* HgNpGeI6 [P312]: r2SCAN+rVV10 electric field gradient Vzz at Hg -2.36 ×10²¹ V/m², ηQ(Hg) 0.01, Hg quadrupolar coupling magnitude 22.0 MHz, highest zero-field quadrupole resonance frequency of the Hg nuclei 11.0 MHz
* Ba4RhPt [C2/c]: r2SCAN+rVV10 plasma energy 1.89 eV, Fermi velocity vF (rms) 3.42 ×10⁵ m/s, interconnect figure of merit ρλ 51.2 ×10⁻¹⁶ Ω m², lowest free-carrier plasma energy 1.59 eV, ħω_p (max) 2.10 eV, electrical resistivity times electron mean free path (ρ·λ) for transport along the best axis 42.8 ×10⁻¹⁶ Ω m²
* Mg₂Pd₅Au [Pbam]: r²SCAN Au quadrupolar coupling magnitude 181 MHz, highest zero-field quadrupole resonance frequency of the Au nuclei 90.9 MHz
* barium cadmium tantalate [P3̄m1], Hᵢ defect, in the growth that favours it most: r2SCAN with HSE06 band edges formation energy for EF in the middle of the band gap 0.74 eV
* Co4As3S5 [R3]: HSE06 calculated energy band gap 0.43 eV
* V₃Zn [Cmmm]: r2SCAN + spin-orbit coupling MCA constant 0.011 MJ/m³, anisotropy energy E_ani 0.0018 meV per magnetic atom
* rock-salt lithium bromide [Fm3̄m]: LAK bulk modulus 28 GPa; vs measured: bulk modulus 24.3 GPa (isothermal, static compression)
* C₄₀H₂₄S₂ [P1̄]: r2SCAN+rVV10 shifted to the HSE06 gap α at 589 nm (direct transitions only) 13 per μm
* GdI3·9H2O [Pmmn]: r2SCAN + spin-orbit coupling Gd orbital moment for magnetization along the b axis 0.013 μB, local orbital moment on Gd for spin quantisation along the c axis 0.013 μB
* K₈Br₄Cl₃ [C2/m]: r2SCAN+rVV10 shifted to the HSE06 gap RI (long-wavelength limit) 1.78, electronic dielectric constant 3.17, real part of the complex refractive index at 589 nm 2.26, birefringence in the long-wavelength limit 0.050, refractive-index anisotropy at 589 nm 0.311, threshold energy for direct absorption of 1 per micrometer 1.02 eV
* 4H-SiC covered by Al₀.₈Nd₀.₂O₁.₅: r²SCAN (remark: a learned potential made the glass) dielectric film density 3.902 g/cm3, optical dielectric constant of the insulator 2.962
* RhIr₂Sn₄ [R3̄m]: r²SCAN electric field gradient Vzz at Ir -22.9 ×10²¹ V/m², ηQ(Ir) 0.00, Ir quadrupolar coupling magnitude 451 MHz, highest zero-field quadrupole resonance frequency of the Ir nuclei 226 MHz
* AgAu₇Zn₂ [I4/mmm]: r²SCAN electric field gradient Vzz at Ag 0.34 ×10²¹ V/m²
* LaZn on Si(110): r2SCAN with HSE06 band edges (remark: this method failed its lab check) n-type barrier height 0.48 eV
* OsAsSe [P2₁/c]: r²SCAN electric field gradient Vzz at Os -15.5 ×10²¹ V/m², ηQ(Os) 0.18, Os quadrupolar coupling magnitude 323 MHz, highest zero-field quadrupole resonance frequency of the Os nuclei 162 MHz
* Y₃PtGa₃Sn₂ [P6̄2m]: r²SCAN electric field gradient Vzz at Pt -3.56 ×10²¹ V/m², ηQ(Pt) 0.00
* HgVS₂ [Pmc2₁]: r²SCAN (remark: With all its spins parallel, the crystal lies 22 meV per spin above this order in r2SCAN, which is far more than in the model. So its spins don't follow the model, and none of these values can be relied on) ΘCW 196 K
* K4NaCe3O8 [R-3m]: HSE06 maximum absolute local magnetic moment on Ce (atomic-sphere integration) 0.83 μB
* baddeleyite-type tantalum oxynitride, W_Ta defect, in the growth that favours it most: r2SCAN with HSE06 band edges formation energy for EF in the middle of the band gap 0.32 eV
* ScMn₃B₂ [P6/mmm]: r2SCAN + spin-orbit coupling local orbital moment on Sc for spin quantisation along the c axis 0.003 μB, local orbital moment on Mn for spin quantisation along the c axis 0.013 μB, m_orb(Sc) for M ∥ a 0.000 μB, m_orb(Mn) for M ∥ a 0.010 μB
* I4̄2d CdSnP₂(100) grown on I4̄2d MgSiAs₂(001): r2SCAN+rVV10 with dielectric-dependent hybrid r2SCAN band edges (remark: not checked against measurements) VBO (film relative to the substrate) 0.10 eV
* Rb2CePuSe4 [P2/m]: r2SCAN+rVV10 electron effective mass along b 7.7 m_e, conduction-band effective mass at 2° from the a axis 9.6 m_e
* La₃MnGaS₇ [P6₃]: r²SCAN molecular-field ordering temperature 358 K, spin-wave bandwidth 37 meV
* Nb₂CoAl₃ [P6₃/mmc]: r²SCAN (remark: With all its spins parallel, the crystal lies 2.4 meV per spin above this order in r2SCAN, which is far more than in the model. So its spins don't follow the model, and none of these values can be relied on) ΘCW 272 K
* NiPd₅ [R32]: r²SCAN density of states at the Fermi energy 1.03 per eV per atom, bare Sommerfeld coefficient 14.64 mJ/(mol K²)
* Sb₂TeSe₂ [R3m], electrons as charge carriers: HSE06 + spin-orbit coupling S at carrier concentration 1e+18 cm⁻³ and T = 900 K -2 uV/K
* Na2Ta4O11 [R-3c], W on Ta's site, site 6b at 0 0 0: r2SCAN with HSE06 band edges (-2/-3) triple acceptor level above the valence band 4.63 eV, (-2/-3) triple acceptor level below the conduction band 0.38 eV
* Cs₂Au₂UTe₄ [C2/m]: r2SCAN+rVV10 electric field gradient Vzz at Au 38.8 ×10²¹ V/m², ηQ(Au) 0.28
* cesium antimony iodide [P3̄m1]: revTPSS lattice parameter a 8.566 Å, lattice parameter c 10.528 Å; vs measured: a = 8.46, c = 10.398 Å (diffraction)
* CrRh6Al [P4/mmm]: r²SCAN ΘCW -127 K
* YAgAu [Cmcm]: r²SCAN electric field gradient Vzz at Au -13.7 ×10²¹ V/m², ηQ(Au) 0.43
* Ti₂RhAuAl₂ [P6̄m2]: r²SCAN electric field gradient Vzz at Au 24.9 ×10²¹ V/m², ηQ(Au) 0.05, Au quadrupolar coupling magnitude 330 MHz, highest zero-field quadrupole resonance frequency of the Au nuclei 165 MHz